Simulation summary

Calculations on SnSi11 (No. 146) ((0001)-plane biaxial strain: +4.5%) with GFN1-xTB (tight binding) yield a volume of 24 Å³/atom.
With PBE+U, we obtain for Cd2Cu5GdLi4 (No. 127) a volume of 16 Å³/atom.
With r²SCAN, we obtain for MgAuAl (F-43m) (on the lattice of LuAuAl) (remark: without LO-TO splitting) a highest zone-center phonon frequency of 204 cm-1.
Calculations on SrKCO3F (No. 187) (+1.5% [0001] uniaxial strain, lateral dimensions fixed) with PET-MAD-S 1.6+D3(BJ) (machine-learned potential) yield an energy relative to the unstrained cell of 1.215 meV/atom and a uniaxial stress, positive in tension of 1.594 GPa.
Calculations on Al2NP (No. 164) with rev-vdW-DF2 yield a formation energy of -0.4 eV/atom.
Calculations on greenockite (cadmium monosulfide) (+3% axial strain in the [11-20] direction) with PBE0@PBE yield a calculated band gap of 2.8 eV. Measurements on unstrained CdS (hexagonal, P63mc) find a band gap of 2.42 eV.
With rev-vdW-DF2, we obtain for HfPbNAs (No. 156) a volume of 22 Å³/atom.
Calculations on CdI2-type platinum(IV) selenide with PBE+D3(BJ) yield a volume of 20 Å³/atom. Measurements on PtSe2 (P-3m1) find a volume of 20.18 Å³/atom (diffraction).
With rev-vdW-DF2, we obtain for a two-dimensional structure of GeScSbSe4 a calculated band gap of 0.7 eV.
Calculations on BaSrHf2O6 (Imm2) with r²SCAN yield a mean electron effective mass of 0.60 m_e.
Calculations on BiSbSeTe2 (No. 1) ([100]–[001] shear strain: +4.5%) with r2SCAN+D3(BJ) yield an energy relative to the unstrained cell of 4.916 meV/atom and a shear stress of 1.044 GPa.
With PBEsol, we obtain for FePt (No. 123) a net magnetic moment of 1.4 μB/atom. Experimentally, Fe0.5Pt0.5 (alloy, Fm-3m) has a saturation moment per atom of 1.48 μB (4.2 K, magnetization).
Calculations on Sr2MgReO6 (Fm-3m) with r²SCAN yield a density of states within about 0.2 eV of the Fermi level of 0.323 states/eV per atom, a spin polarisation near the Fermi level of 99.42 % and a largest spin moment on one atom of 0.467 μB.
With r²SCAN, we obtain for MnZnS2 (No. 160) (remark: not the ground state) a mean electron effective mass of 1.30 m_e.
Calculations on rock-salt titanium(III) nitride (+0.5% axial strain in the [001] direction) with GFN1-xTB (tight binding) yield a volume of 9 Å³/atom. Experiment gives unstrained TiN (Fm-3m) a volume of 9.51 Å³/atom (diffraction).
With r²SCAN, we obtain for CoTl2RbO3 (No. 59) a net magnetic moment of 0.0 μB/atom.